Crystal & Space group & System & Functional & Remark & Result & lab value \\
\hline
CdZnTe$_2$ & R3m & (0001) plane strained biaxially by +1% & GGA-PBE & - & mean atomic volume 33.2 A^3/atom & - \\
NbWV$_2$S$_8$ & P$\bar{6}$m2 & alternating spin-up and spin-down (0001) planes & DFT-LDA & - & magnetic moment per atom 0.00 μ_B/atom & - \\
rock-salt MnO & Fm-3m & - & MACE-MPA-0 (machine-learned potential) & not the ground state & Hill shear modulus 65.48 GPa; Young's modulus (Voigt–Reuss–Hill average) 175.2 GPa; C$_{11}$ 236.7 GPa; C$_{12}$ 151.3 GPa; C$_{44}$ 87.26 GPa; Poisson's ratio (Voigt–Reuss–Hill average) 0.338 & shear modulus 67 GPa (polycrystal, 298 K), Young's modulus 176 GPa (polycrystal, 298 K), C11 223 GPa (rocksalt, 298 K), C12 120 GPa, C44 79 GPa (rocksalt, 298 K), Poisson's ratio 0.299 (rock salt, single crystal, 296 K, Hill average from single-crystal constants, ultrasonic pulse) \\
AsSbSeTe2 & - & sheet & HSE & doubtful & EA 4.87 eV & - \\
TaNb$_3$As$_2$P$_2$ & Pmm2 & (001) plane strained biaxially by -1.2% & r²SCAN & - & cell parameter a 3.348 Å; lattice parameter b 3.355 Å; lattice parameter c 11.74 Å; density 8.451 g cm⁻³; mean NN distance 2.556 Å; distance from phosphorus to the closest atom in its first coordination shell 2.528 Å & - \\
AgPdSn & I4/mmm & - & r²SCAN & - & formation energy per atom -0.23 eV per atom & - \\
BiTe & F-43m & - & PBE+D3(BJ) & - & density 6.158 g cm⁻³; mean NN distance 3.089 Å; cell parameter a 7.134 Å; smallest separation between any bismuth atom and another atom 3.089 Å & BiTe (tsumoite, P-3m1): density 8.23 g/cm³ \\
Al$_3$As$_2$Sb & Imm2 & - & PET-OMat-S (machine-learned potential) & - & bulk modulus K 60 GPa & - \\
ErFe2SiC & Cmcm & - & GGA-PBE & - & cell parameter a 3.717 Å; lattice parameter b 10.40 Å; lattice parameter c 6.693 Å & - \\
Mo$_4$Se$_7$Te & Pm & (001) plane strained biaxially by +3% & r2SCAN+rVV10 & - & m$_e$* 0.68 m0 & - \\
PdNi$_3$Ge$_4$ & Pm & - & r²SCAN & doubtful: it includes the strain energy of another functional's geometry & formation energy per atom -0.30 eV per atom & - \\
Ga$_5$P$_4$As & Imm2 & - & GGA-PBE & - & bulk modulus K 73 GPa & - \\
trigonal InScAl2N4 & P3m1 & constrained to the InGaAl2N4 lattice & GGA-PBE & - & mean NN distance 1.941 Å; Sc-site bond length averaged over the 4 nearest neighbours 2.038 Å & - \\
Ti$_3$Mn$_3$InSb & Amm2 & - & DFT-LDA & doubtful & magnetic moment per atom 0.52 μ_B/atom & - \\
Ca$_2$LuNi$_3$O$_7$ & Pmmm & - & PBE+U & - & highest spin moment of any atom 1.640 μ_B & - \\
GeSiO4 & P321 & +1% biaxial strain in the (0001) plane & GGA-PBEsol & - & m$_e$* 0.58 m0 & - \\
In$_2$Ga$_2$SSe$_3$ & P3m1 & (0001) plane strained biaxially by -1% & DFT-LDA & - & computed bandgap energy 0.54 eV & - \\
10H-ZnS & P6$_3$mc & - & GGA-PBEsol & - & m$_e$* 0.17 m0 & ZnS (hexagonal (C6v)): electron mass 0.28 m_e (single crystal) \\
CsPbI$_3$ & Pm$\bar{3}$m & - & PET-OMat-S (machine-learned potential) & - & bulk modulus K 15 GPa & CsPbI3 (Pnma): bulk modulus 14 GPa (powder, synchrotron XRD in a diamond anvil cell) \\
ZrSnSe$_4$ & - & two-dimensional crystal, biaxial strain ε$_∥$ = +2.4% & r²SCAN & - & strain energy 10.77 meV per atom; average in-plane stress (tensile positive) 1.640 N/m & - \\
SnI$_2$ & - & two-dimensional crystal, keeping the GeI$_2$ lattice & GGA-PBE & - & m$_e$* 0.26 m0 & - \\
NbWReS$_6$ & - & two-dimensional crystal, +1% in-plane uniaxial strain perpendicular to the shortest lattice vector, other dimensions fixed & GGA-PBE & - & EA 4.47 eV & - \\
GaAl$_2$N$_3$ & Cm & +2% strain applied along the [100] axis & GGA-PBE & - & mean atomic volume 11.1 A^3/atom & - \\
α-MoSi$_2$ & - & - & LAK & - & mean atomic volume 13.5 A^3/atom & volume 13.42 Å³/atom (diffraction) \\